Computed values

* Sm-Co-Ga compound Sm2Co15Ga2 (space group R-3m), (0001) slab: r²SCAN surface energy σ 1.92 J/m²
* Rb2Sn2O3 (space group R-3m), (10-17) surface: r²SCAN+rVV10 surface energy σ 0.53 J/m²
* Ta2GaN (tantalum gallium nitride) (space group P6_3/mmc): GGA-PBEsol formation enthalpy -0.74 eV atom⁻¹
* Tl3SiTe3 (space group P-1), (203) surface: r²SCAN+rVV10 surface energy σ 0.31 J/m²
* β-AgVO3 (space group Cm): HSE theoretical VBM–CBM gap 2.85 eV
* PrRhI (praseodymium rhodium iodide) (space group P-3m1): r²SCAN+rVV10 (remark: 4f moments left out) magnetic moment 0.00 μB/atom
* TlSb (thallium antimonide) (space group P6_3mc): r²SCAN+rVV10 formation enthalpy 0.15 eV atom⁻¹
* Pt-In compound Pt3In7 (space group Im-3m): GGA-PBEsol V/N 21.1 Å^3/atom; vs experiment: volume = 20.95 Å³/atom (293 K, diffraction)
* Ni16SnSi15O48 (space group P1): r²SCAN+U, without spin-orbit coupling, averaged at 300 K, over all directions average effective mass of holes 9.43 m_0
* CaZnSi (calcium zinc silicide) (space group P-6m2), (0001) slab: r²SCAN work function 1.75 eV
* ReTe8Se7O32 (space group P1): r²SCAN formation enthalpy -0.91 eV atom⁻¹
* KYP2O7 (space group P2_1/m): an estimate of Ce³⁺'s light (r²SCAN+U ΔSCF and a learned potential's force constants) estimated Stokes shift of the Ce³⁺ emission 0.16 eV, estimated spectral width of each of the two luminescence bands of trivalent cerium at 300 K 171 meV
* Pb3O2I2 (space group Pnma): r²SCAN magnetic moment 0.00 μB/atom
* hexagonal Al4SiC4: HSE06 with spin-orbit coupling where it matters, over all directions effective mass of electrons 0.34 m_0
* Ba-Pt-Ga compound BaPt3Ga5 (space group Cmcm): r²SCAN formation enthalpy -0.73 eV atom⁻¹
* Bi4CdSe7 (bismuth cadmium selenide) (space group P-3m1): r²SCAN+rVV10 V/N 28.0 Å^3/atom